First-principles data

L12 VRh3, Y substitutional on vanadium, site fraction 1/8 / r2SCAN+SOC / near-Fermi-level density of states (DOS, window half-width ≈ 0.4 eV) 0.698 states/eV per atom
NiNbO4 (space group I41md), (100) surface, 9.8 Å film / HISS / magnetization M 0.2 μB per atom
SrRhAs (space group P63/mmc, hexagonal) / PET-OMat-S (machine-learned potential) (remark: without LO-TO splitting) / highest Γ-point phonon frequency 244 cm-1
RbCaSb, film with its surfaces parallel to the (100) planes, approximately 11 Å thick, with Ba on the outermost Ca sites / r2SCAN meta-GGA / electron affinity 1.5 eV
Zr2PtPdAl2 (space group P-6m2), neutral Al-on-Zr antisite, 36-atom cell, from the pure elements / HSE06 hybrid DFT (remark: doubtful: it includes the strain energy of another functional's geometry) / E_form 0.6 eV
Ta3Al (space group Cmcm, orthorhombic), (010) surface plane, 9.5 Å slab / DFT (PBEsol) / WF 4.5 eV
RaAs2O6 (space group P-31m, trigonal), (10-11) surface plane, 13.9 Å slab / BEEF-vdW / electron affinity 3.6 eV
Ag3GeS4 (space group I-42m, tetragonal), neutral Ge vacancy, 32-atom host supercell / DFT-LDA / near-Fermi-level density of states (DOS, window half-width ≈ 0.4 eV) 0.566 states/eV per atom
BaCoGa6 (space group P4/mmm, tetragonal), Zn substitutional on Ga (next to 5 Ga), with 16.7% zinc / SOGGA / near-Fermi-level density of states (DOS, window half-width ≈ 0.4 eV) 0.578 states/eV per atom
Ti4Co (space group I4/m), (100) surface, 7.0 Å film / MACE-MPA-0 (machine-learned potential) / specific surface energy 2.0 J/m2
TiSnPtSe6 (space group P312), sheet, 4 layers / HSE06 hybrid DFT / VBM depth below vacuum 6.2 eV
Sc3TiIr4 (space group P4/mmm, tetragonal), (110) surface plane, 10.9 Å slab / HISS / near-Fermi-level density of states (DOS, window half-width ≈ 0.2 eV) 0.455 states/eV per atom
Ca2La2InSnGe4 (space group P2/m) / BEEF-vdW / near-Fermi-level density of states (DOS, window half-width ≈ 0.4 eV) 0.424 states/eV per atom / mixing enthalpy with respect to P4/m La4InSnGe4 and P4/m Ca4InSnGe4 -16.50 meV/atom
PbS2, film with its surfaces parallel to the (010) planes, approximately 10 Å thick, with Sn on the outermost Pb sites / DFT (PBEsol) / calculated direct band gap 0.381 eV
ordered Sn0.8Ge0.2SSe (space group Cm, monoclinic), 2D form, 2L / r2SCAN+D3(BJ) (remark: doubtful) / VBM depth below vacuum 6.6 eV
Y4Ag3Ga (space group R-3m, rhombohedral), neutral Y vacancy (next to 7 Ag and 1 Ga), 32-atom supercell, elemental reference states / MACE-MPA-0 (machine-learned potential) / E_form 2.0 eV
Sc4P3S (space group Cmmm, orthorhombic) / r2SCAN meta-GGA / average volume per atom 19 Å^3/atom
Ta2NbB4 (space group P1, triclinic) / r2SCAN meta-GGA / near-Fermi-level density of states (DOS, window half-width ≈ 0.4 eV) 0.267 states/eV per atom / mixing enthalpy with respect to Immm Ta3B4 and Immm Nb3B4 -5.094 meV/atom
Ta5Ru7 (space group P-3m1, trigonal) / r2SCAN meta-GGA / ΔEf -0.1 eV per atom
Sc2PbZrO6 (space group Pmn21), S substituting for O (site 1 of 4), 1 in 24 / DFT (PBEsol) / substitution energy E_sub 3.6 eV
ordered Cs0.75Rb0.25SnBi (space group Cm, monoclinic) / PET-OMat-S+D3(BJ) (machine-learned potential) / modulus of rigidity (Hill average) 8.86 GPa / polycrystalline Young's modulus (Hill) 23.28 GPa / highest zone-center phonon frequency of the computed cell 143.1 cm-1 / mixing enthalpy with respect to P63mc CsSnBi and P63mc RbSnBi 0.413 meV/atom / isotropic Poisson ratio (VRH) 0.314 / vL (polycrystal) 2.364 km s⁻¹
Rh3CuGa4 (space group I4/mmm), (100) surface, 10.1 Å film / r2SCAN meta-GGA / near-Fermi-level density of states (DOS, window half-width ≈ 0.2 eV) 0.471 states/eV per atom
PbO (space group P212121, orthorhombic), (010) surface plane, 8.2 Å slab / DFT (PBEsol) / VBM depth below vacuum 4.5 eV
ZnTa2O6 (space group P42/mnm) / DFT (PBEsol) / average volume per atom 11 Å^3/atom; vs lab value: ZnTa2O6 (Pbcn): volume 11.32 Å³/atom (diffraction)
La3RhIn3Sn2 (space group P-62m), (10-10) surface, 13.3 Å film / HSE06 hybrid DFT / calculated band-gap energy 0.0 eV
Zr6SnBi2 (space group P31m, trigonal), neutral Zr vacancy (4-fold site), 27-atom host supercell / HSE06 hybrid DFT / near-Fermi-level density of states (DOS, window half-width ≈ 0.4 eV) 0.471 states/eV per atom
zinc-blende GaSb (space group F-43m), neutral Ar interstitial, 32-atom cell, Sb-rich / r2SCAN meta-GGA / E_form 3.3 eV
MoSi2-type OsAl2, (001) surface plane, 12.4 Å slab / rSCAN / WF 3.2 eV
Sc4Ru7Ge6 (space group Im-3m, cubic), Bi substitutional on Ge, site fraction 1/12 / PET-OMAD-S (machine-learned potential) / substitution energy E_sub 1.2 eV
Sr2CaP4 (space group Cc), neutral Ca interstitial, 28-atom cell, from the pure elements / HSE06 hybrid DFT (remark: doubtful: it includes the strain energy of another functional's geometry) / E_form 1.5 eV
KNaMoO2F4 (space group P4/nmm, tetragonal), (100) surface plane, 12.0 Å slab / HSE06 hybrid DFT (remark: doubtful: the cells may differ in a second way, such as a distortion that only some of them made, so their differences needn't come from the stated change) / calculated band-gap energy 4.6 eV
Ti2NbAl9 (space group C2/m, monoclinic), Sn substitutional on Al (site 2 of 5), site fraction 1/27 / r2SCAN meta-GGA / near-Fermi-level density of states (DOS, window half-width ≈ 0.4 eV) 0.314 states/eV per atom